Simulation summary

orthorhombic TiHfN in Cmmm, -2% biaxial strain in the (100) plane | PET-MAD-S 1.6 (machine-learned potential) | volume: 13.4 Å³/atom
layered alpha-lithium aluminate | SCAN | volume: 7.9 Å³/atom; vs observed: LiAlO2 (P41212): volume = 10.43 Å³/atom (345 K, diffraction)
Ga2BAs3 in Imm2, -3% biaxial strain in the (010) plane | DFT (LDA) | volume: 18.0 Å³/atom
rhombohedral yttrium orthoaluminate in R3̄c, +1% biaxial strain in the (0001) plane | MACE-MPA-0 (machine-learned potential) | volume: 10.5 Å³/atom; vs observed: unstrained YAlO3 (P63/mmc): volume = 12.34 Å³/atom (diffraction)
W3Cu2Al4 in C222 | EAM (force field) | volume: 16.1 Å³/atom
rhombohedral CrAgTe₂ in R3m | PET-OMat-S (machine-learned potential) | volume: 26.4 Å³/atom
monoclinic CdSn₂CuO₄ in Pm | DFT (LDA) | volume: 16.2 Å³/atom
orthorhombic Fe₇La₂Ba₄O₁₅ in Cmmm | PBE+U | volume: 14.9 Å³/atom
monoclinic FeBi₂AlO₆ in C2/m | vdW-DF-cx | volume: 11.1 Å³/atom
zinc-blende GaN in F-43m | rSCAN | volume: 11.7 Å³/atom; vs observed: GaN (P63mc): volume = 11.52 Å³/atom (diffraction)
cubic ordered Cd₀.₅Zn₀.₅S in F4̄3m | DFT (PBE) | volume: 23.1 Å³/atom
monoclinic MoSnS₄ in P2/m | rev-vdW-DF2 | volume: 20.6 Å³/atom